With DFT (r2SCAN), we obtain for cotunnite-type strontium hydride a length of lattice vector a of 6.345 Å. When it is measured, a = 6.382, b = 3.874, c = 7.322 Å (powder X-ray diffraction, on the paper's own axes). With vdW-DF-cx, we obtain for Bi2ZnB2O7 (bismuth zinc oxyborate) [Pba2] a formation energy from the elements of -1.87 eV per atom. Calculations on beta-brass (CuZn) [Pm-3m] with r²SCAN+D4 yield an orientation-averaged shear modulus G of 42.2 GPa, an E (polycrystalline average) of 115 GPa, a ν (polycrystalline) of 0.365, a c11 of 153 GPa, a c12 of 136 GPa and a c13 of 136 GPa. Experimentally, CuZn (Pm-3m) has a shear modulus of 36.9 GPa (298 K, Hill average of single-crystal elastic constants, ultrasonic), a Poisson's ratio of 0.356 (298 K, adiabatic, Hill average of single-crystal elastic constants, ultrasonic), a C11 of 129 GPa (298 K, adiabatic) and a C12 of 109.7 GPa (single crystal). Experimentally, CuZn (bcc) has a Young's modulus of 98.067 GPa (polycrystal). Calculations on Ba3Bi2TeO9 [P-3c1] (on the r2SCAN structure) with B3LYP yield a calculated smallest direct band-gap energy E_g,dir of 3.74 eV. Calculations on FeOCl (iron oxychloride) [Pmmn] with optB86b-vdW yield an orientation-averaged shear modulus G of 25.4 GPa, an E (polycrystalline average) of 63.3 GPa, a ν (polycrystalline) of 0.243, a c11 of 129 GPa, a c12 of 53.0 GPa and a c13 of 16.1 GPa. With r²SCANh, we obtain for wurtzite copper hydride an orientation-averaged shear modulus G of 38.4 GPa, an E (polycrystalline average) of 104 GPa, a ν (polycrystalline) of 0.349, a c11 of 165 GPa, a c12 of 90.2 GPa and a c13 of 88.6 GPa. With DFT (PBEsol), we obtain for HgIn2Te4 [I-42m] a length of lattice vector a of 6.194 Å and a lattice constant c of 12.495 Å. Experimentally, HgIn2Te4 (I-42m) has a = 6.186, c = 12.37 Å (defect stannite). With PBE+D3, we obtain for rock-salt LaTe [Fm-3m] a length of lattice vector a of 6.403 Å. As measured, LaTe (Fm-3m) has a = 6.41 Å (rock-salt). Calculations on skutterudite cobalt triphosphide with AM05 yield a formation energy from the elements of -0.62 eV per atom. Measurements on CoP3 (Im-3) find a formation enthalpy of -48.9 kcal/mol (298 K). Calculations on CaIrO3 (calcium iridate) [Cmcm] with r²SCAN+rVV10 yield a formation energy from the elements of -1.95 eV per atom. Calculations on the europium magnesium antimonide EuMg2Sb2 [P-3m1] with r²SCAN+rVV10 (remark: in its own antiferromagnetic order) yield a magnetic moment of 0.00 μ_B/atom. Experiment gives it a saturation moment per atom of 1.4 μB (trigonal CaAl2Si2-type, single crystal, in a saturating field, 1.8 K, isothermal magnetization up to 5.5 T). With hybrid DFT (HSE06), we obtain for AgI (silver iodide) [F-43m] a length of lattice vector a of 6.625 Å. When AgI (F-43m) is measured, a = 6.47 Å (cF8). Calculations on melilite-type strontium magnesium disilicate (on the r2SCAN structure) with CAM-B3LYP yield a calculated smallest direct band-gap energy E_g,dir of 9.82 eV. With MS2, we obtain for ZnCr2Se4 [Fd-3m] a formation energy from the elements of -0.77 eV per atom. Calculations on AlAs (aluminum arsenide) with r²SCAN0 yield a c33 of 124 GPa, a c44 of 61.3 GPa and a c66 of 61.3 GPa. As measured, it has a C44 of 57.2 GPa (zinc blende, 300 K). Calculations on LaSbS2Br2 [P2_1/c] with BEEF-vdW yield a length of lattice vector a of 8.840 Å, a b-axis length of 9.421 Å, a lattice constant c of 18.438 Å and a β of 103.59 degrees. Calculations on B4C [Cm] with BLYP yield a static ε_r of 7.7. As measured, B4C (rhombohedral, R-3m) has a static permittivity of 10. Calculations on BaTi4O9 (barium tetratitanate) [Pmmn] with hybrid DFT (HSE06) yield a calculated VBM–CBM gap of 4.49 eV. Experimentally, it has a band gap of 3.7 eV. Calculations on AlBr3 (aluminum bromide) [P2_1/c] with r²SCAN+D4 yield a length of lattice vector a of 7.501 Å, a b-axis length of 6.993 Å, a lattice constant c of 10.199 Å and a β of 96.90 degrees. With r²SCAN+D4, we obtain for sulvanite Cu3NbSe4 [P-43m] an average volume per atom of 22.2 Å³ per atom. Calculations on Hf2SnC MAX phase [P63/mmc] with vdW-DF3-opt2 yield a length of lattice vector a of 3.328 Å and a lattice constant c of 14.348 Å. Experiment gives it a = 3.32, c = 14.388 Å. With HSEsol, we obtain for CdCl2 (cadmium chloride) [R-3m] a highest zone-center phonon frequency with LO-TO splitting of 238 1/cm. With DFT (r2SCAN), we obtain for perovskite KZnF3 [Pm-3m] a length of lattice vector a of 4.049 Å. In the lab, it shows a = 4.056 Å (cubic perovskite). Calculations on the sodium ytterbium sulfide NaYbS2 [R-3m] with optB86b-vdW yield a formation energy from the elements of -1.68 eV per atom. Calculations on half-Heusler lithium zinc phosphide with DFT (PBE) yield a length of lattice vector a of 5.753 Å. When it is measured, a = 5.76 Å. With HSE06+D3, we obtain for CsSc(SeO3)2 [Pnma] a formation energy from the elements of -1.86 eV per atom. With HSE06 with spin-orbit coupling, we obtain for BaHgSe2 [Pmc21] (on the r2SCAN+rVV10 structure) a calculated VBM–CBM gap of 1.47 eV. In experiments on BaHgSe2 (Pmc21), the band gap is 1.56 eV (optical diffuse reflectance spectroscopy). Calculations on zincblende mercury selenide with DFT (r2SCAN) yield a longitudinal wave velocity v_l of 2.95 km/s, a transverse sound speed c_T of 1.32 km/s and a Θ_D of 141 K. Experiment gives it a Debye temperature of 151 K (from elastic constants, 10 MHz pulse-echo elastic constants). Calculations on B1 potassium bromide with optB86b-vdW (remark: without LO-TO splitting) yield an ω_max(Γ) of 120 1/cm. Experiment gives KBr (Fm-3m) a highest zone-centre phonon of 115 cm⁻¹ (film, far-infrared transmission). Calculations on zinc-blende CuCl [F-43m] with RPBE yield an orientation-averaged shear modulus G of 11.2 GPa, an E (polycrystalline average) of 30.7 GPa, a ν (polycrystalline) of 0.364, a c11 of 45.9 GPa, a c12 of 33.4 GPa and a c13 of 33.4 GPa. Measurements on it find a shear modulus of 8.9 GPa, a Young's modulus of 24.8 GPa, a Poisson's ratio of 0.396 (zincblende, Hill average from single-crystal stiffnesses, ultrasonic pulse), a C11 of 45.4 GPa (sphalerite) and a C12 of 36.3 GPa (sphalerite). With hybrid DFT (HSE06), we obtain for the barium zinc vanadium oxide Ba2ZnV2O8 [P2_1/c] a formation energy from the elements of -2.70 eV per atom. With DFT (LDA), we obtain for In4Se3 (tetraindium triselenide) [Pnnm] a longitudinal wave velocity v_l of 3.23 km/s, a transverse sound speed c_T of 1.76 km/s and a Θ_D of 194 K. Experimentally, it has a longitudinal speed of sound of 3.15 km/s (polycrystal, ultrasonic measurement), a transverse speed of sound of 1.81 km/s (polycrystal, ultrasonic measurement) and a Debye temperature of 198 K (from elastic constants, ultrasonic pulse-echo).